Computed values

We ran DFT-PBEsol on double perovskite Ba2MgWO6 (Fm-3m) and found that its cell volume per atom is 13.2 Å³ per atom. In the lab, it shows a volume of 13.35 Å³/atom (diffraction).
When TiMo (Pm-3m) is calculated with DFT (LDA), the cell volume per atom is 14.9 Å³ per atom.
When hexagonal Li2CGe (P6_3/mmc) is calculated with MACE-MPA-0 (machine-learned potential), the cell volume per atom is 12.3 Å³ per atom.
We ran Tersoff (force field) on moissanite-6H (SiC) (+1.5% [0001] uniaxial strain) and found that its cell volume per atom is 10.2 Å³ per atom. In the lab, unstrained SiC (6-layer polytype, P63mc) shows a volume of 10.36 Å³/atom (diffraction).
We ran DFT-PBEsol on rock salt LaP and found that its cell volume per atom is 26.7 Å³ per atom. In experiments on it, the volume is 27.34 Å³/atom (diffraction).
We ran PET-OMAD-S (machine-learned potential) on rock-salt SrO (Fm-3m) (at 6 GPa) and found that its cell volume per atom is 15.8 Å³ per atom. Experimentally, SrO (Fm-3m) at ambient pressure has a volume of 14.99 Å³/atom (diffraction).
When half-Heusler ScNiSb is calculated with PET-OMat-S (machine-learned potential), the cell volume per atom is 18.9 Å³ per atom.
We ran DFT-r2SCAN on AlB2-type NbB2 (P6/mmm) (+2% [11-20] uniaxial strain) and found that its cell volume per atom is 9.3 Å³ per atom.
We ran DFT-PBE on cubic GaB3As4 (P-43m) and found that its cell volume per atom is 16.6 Å³ per atom.
When tetragonal YTiGa (P4/nmm) is calculated with PET-OMat-S (machine-learned potential), the cell volume per atom is 21.8 Å³ per atom.
We ran DFT (LDA) on B2 AgCd and found that its cell volume per atom is 17.1 Å³ per atom. Experiment gives it a volume of 18.46 Å³/atom (diffraction).
When zinc blende BAs (biaxially strained by +2.4% in the (110) plane) is calculated with DFT-r2SCAN, the cell volume per atom is 14.3 Å³ per atom. As measured, unstrained BAs (F-43m) has a volume of 13.63 Å³/atom (diffraction).
We ran DFT-PBE on Cu4I3Cl (P-43m) and found that its cell volume per atom is 26.3 Å³ per atom.
We ran DFT (LDA) on Al2Cu (Immm) and found that its cell volume per atom is 13.8 Å³ per atom. When Al2Cu (I4/mcm) is measured, the volume is 14.96 Å³/atom (diffraction).
When rock salt NbC (Fm-3m) is calculated with DFT-r2SCAN, the cell volume per atom is 11.3 Å³ per atom. As measured, it has a volume of 11.16 Å³/atom (diffraction).
We ran AM05 on cubic YB6 (Pm-3m) and found that its cell volume per atom is 9.7 Å³ per atom.
When B1 CaSe is calculated with DFT-PBEsol, the cell volume per atom is 25.2 Å³ per atom.
When monoclinic NbMo (P2_1/m) is calculated with PET-OMAD-S (machine-learned potential), the cell volume per atom is 16.3 Å³ per atom.
We ran DFT-PBEsol on tetragonal LuVSe4 (I4_1/amd) and found that its cell volume per atom is 25.9 Å³ per atom.
When tetragonal SnSi5 (I-4m2) is calculated with DFT-PBEsol, the cell volume per atom is 17.3 Å³ per atom.
When B1 ScSb (P = 1.5 GPa) is calculated with DFT-r2SCAN, the cell volume per atom is 24.9 Å³ per atom. In experiments on ScSb (Fm-3m) at ambient pressure, the volume is 25.14 Å³/atom (diffraction).
We ran PET-OMat-S+D3(BJ) (machine-learned potential) on hexagonal ordered Si0.5Sn0.5 (P-6m2) (biaxially strained by -0.8% in the (0001) plane) and found that its cell volume per atom is 26.7 Å³ per atom.
We ran PBE+D3 on orthorhombic B2NP (Amm2) (-3% [100] uniaxial strain) and found that its cell volume per atom is 10.5 Å³ per atom.
When tetragonal ZrO2 (P = 7.5 GPa) is calculated with DFT-PBEsol, the cell volume per atom is 10.7 Å³ per atom. Experiment gives ZrO2 (P42/nmc) at ambient pressure a volume of 11.13 Å³/atom (diffraction).